Simulation summary

In the lab, GeSe (Pnma) shows a smallest direct gap of 1.15 eV (single crystal, room-temperature absorption).
Task: estimate the DFT-HSE06 result for rock-salt GeSe (space group Fm-3m).
Answer: theoretical smallest direct gap 0.374 eV